Calculated properties

r²SCAN run on PdAg2O2 in Immm, orthorhombic finished: a-axis lattice constant = 3.014 angstrom, c lattice constant = 9.951 angstrom [lab value: a = 3.008 Å (X-ray powder diffraction, on the paper's own axes)]
OFR2 run on chalcopyrite GaCuTe2 in I-42d, tetragonal finished: a-axis lattice constant = 5.978 angstrom, c lattice constant = 11.928 angstrom [lab value: a = 6 Å (chalcopyrite, 300 K)]
HSE06+D3 run on TaYbBa2O6 in Fm-3m, cubic finished: volume = 14.4 Å³/atom [lab value: volume 14.77 Å³/atom (diffraction)]
HSEsol run on TeCl4 in C2/c finished: calculated bandgap = 4.03 eV
PBEsol run on zinc-blende InSb in F-43m finished: B_0 = 43 GPa [lab value: bulk modulus 46.5 GPa (300 K, from single-crystal elastic constants)]
G0W0 from r²SCAN, plus r²SCAN's shift by spin-orbit coupling run on Tl2Hg3Te4 in C2/c, on the r2SCAN+rVV10 structure finished: calculated bandgap = 1.28 eV [lab value: optical gap 0.9 eV (at an unstated temperature)]
B3LYP run on alpha-B6O finished: calculated direct gap E_g^dir = 3.50 eV
optB86b-vdW run on KAsSe2 in Cc finished: volume = 30.3 Å³/atom [lab value: KAsSe2 (P1): volume 30.79 Å³/atom (diffraction)]
r²SCAN+D4 run on anosovite-type Ta3N5 finished: a-axis lattice constant = 3.866 angstrom, cell length b = 10.244 angstrom, c lattice constant = 10.278 angstrom [lab value: a = 3.886, b = 10.212, c = 10.262 Å (diffraction, on the paper's own axes)]
vdW-DF3-opt2 run on KBO2 in R-3c finished: volume = 13.9 Å³/atom [lab value: volume 14.37 Å³/atom (diffraction)]
RPBE run on Ag2GeS3 in Cmc21, orthorhombic finished: enthalpy of formation = -0.20 eV atom⁻¹ [lab value: formation enthalpy -198 kJ/mol (298 K, EMF)]
r²SCAN+rVV10 run on chalcopyrite ZnSiP2 in I-42d, tetragonal finished: a-axis lattice constant = 5.363 angstrom, c lattice constant = 10.441 angstrom [lab value: a = 5.4, c = 10.441 Å (chalcopyrite, 298 K)]